| Compound | Space group | Method | Result | experimental value |
|---|---|---|---|---|
| AsTeI | P3m1, trigonal | optB86b-vdW | magnetic moment 0.0 μB per atom | - |
| defect chalcopyrite CdIn₂Te₄ | - | DFT (r2SCAN) | volume per atom 36 A^3/atom | volume = 34.10 Å³/atom (diffraction) |
| ScPd2Be3 | P6/mmm | DFT (r2SCAN) | volume per atom 13 A^3/atom | - |
| KYSe₂ | R-3m, rhombohedral | r2SCAN+rVV10 | electron large-polaron effective mass 0.794 m_0; Fröhlich polaron coupling constant αe of conduction-band electrons 1.84; large electron polaron binding energy 52.7 meV; Fröhlich αh 1.96; Fröhlich polaron binding energy for holes 56.0 meV; mode-averaged longitudinal polar-optical phonon energy 28 meV | - |
| Li2CaIn | Fm-3m | DFT-PBEsol | full-QHA αV/3 at 300 K (PBEsol) 35.1 ppm/K; degree of compensation of positive thermal expansion by NTE modes at T = 300 K, calculated with PBEsol 0.0 % | - |
| SnBrF | Pnma, orthorhombic | r2SCAN+rVV10 | calculated energy band gap 3.4 eV | - |
| Ni₂TaTe₃ | P2₁/m, monoclinic | r2SCAN+rVV10 | largest principal value of ωp 3.02 eV; maximum-to-median ratio of the three principal plasma frequencies 2.4 | - |
| Cu₂ZrBr₆ | Cm, monoclinic | r2SCAN+rVV10 | heat of formation -1.0 eV per atom | - |